Within MACE-MPA-0 (machine-learned potential), tetragonal CuCa2O2Cl2 (No. 139) is found to have a mean atomic volume of 16.9 Å3/atom. Experiment gives CuCa2O2Cl2 (I4/mmm) a volume of 15.99 Å³/atom (diffraction).